First-principles data

baddeleyite TiO2 by DFT-r2SCAN → cell volume per atom 9.7 A^3/atom [experiment: volume 8.68 Å³/atom (diffraction)]